Crystal & Space group & System & Theory & Remark & Result & measured \\
\hline
cubic CaCl2(111) surface & Fm-3m & 3.8 Å slab & DFT (PBE) & doubtful: it includes the strain energy of another functional's geometry & E_surf 0.15 J m-2 & - \\
wurtzite CdTe(10-10) surface & P63mc & 4.0 Å slab & DFT (PBE) & - & ionization potential (IP) 5.37 eV & CdTe (F-43m): ionisation energy = 5.78 eV \\
orthorhombic GeSi7 & Cmm2 & - & DFT-LDA & doubtful: it includes the strain energy of another functional's geometry & formation enthalpy 0.12 eV/atom & - \\
monoclinic PtHfS2Se2 & Pm & atomically thin sheet, 1 ML & PBE0@PBE & - & calculated band gap 1.90 eV & - \\
trigonal MoWSe4 & P-3m1 & - & HSE06 hybrid DFT & - & calculated width of the largest electronic gap close to E_F 1.244 eV; calculated gap between the highest occupied and lowest unoccupied levels 1.244 eV & Mo0.5W0.5Se2 (monolayer, P63/mmc): optical gap = 1.65 eV (monolayer, 12 K, photoluminescence) \\
tetragonal ZrHfSr2O6 & I4/m & - & DFT-LDA & doubtful: it includes the strain energy of another functional's geometry & ΔE_mix vs. I4/mcm SrHfO3 and I4/mcm SrZrO3 -0.022 meV/atom & - \\
rhombohedral In5P2AsSb2(11-20) surface & R3m & 8.7 Å slab & r2SCAN+rVV10 & doubtful: it includes the strain energy of another functional's geometry & E_surf 0.57 J m-2 & - \\
rhombohedral Ge3Si3N8 & R-3m & neutral germanium antisite on the silicon site (Ge_Si) (4-fold site), 28-atom supercell, referenced to the pure elements & PBEsol+D3 & doubtful: it includes the strain energy of another functional's geometry & defect formation energy 1.98 eV & - \\
rock-salt ScN & Fm-3m & neutral N vacancy, 32-atom cell, Sc-rich & SevenNet-l3i5 (machine-learned potential) & - & defect formation energy -0.47 eV & - \\
cubic InP(110) surface & F-43m & 4.2 Å slab & HSE06@PBE & - & calculated band gap 2.38 eV & bulk InP (sphalerite, F-43m): band gap = 1.35 eV (at Γ) \\
rhombohedral Ge5SiN8 & R-3m & - & HSE06@PBE & - & calculated band gap 3.40 eV & - \\
w-BN(11-20) surface & P63mc & 6.4 Å slab & r2SCAN meta-GGA & - & conduction band minimum below the vacuum level 2.55 eV & BN (cubic, F-43m): electron affinity = -0.3 eV \\
orthorhombic Ti3WO8 & C222 & - & r2SCAN meta-GGA & - & magnetic moment 0.13 μB/atom & - \\
Nowotny–Juza ZnLiAs & - & - & DFT (PBEsol) & doubtful & orientationally averaged electronic relative permittivity ε_r,∞ 13.46; n_∞ (orientational average) 3.670 & - \\
monoclinic In2AlBN4 & Cm & - & DFT (PBE) & - & volumetric mass density 5.714 g cm⁻³; mean distance to the closest neighbouring atom 1.802 angstrom; lattice parameter a 11.47 angstrom; b-axis length 3.211 angstrom; length of lattice vector c 5.658 angstrom; β angle of the conventional unit cell 115.6 deg & - \\
hexagonal Ca3S2Se(11-20) surface & P-6m2 & 8.0 Å slab & r2SCAN+rVV10 & - & ionization potential (IP) 4.85 eV & - \\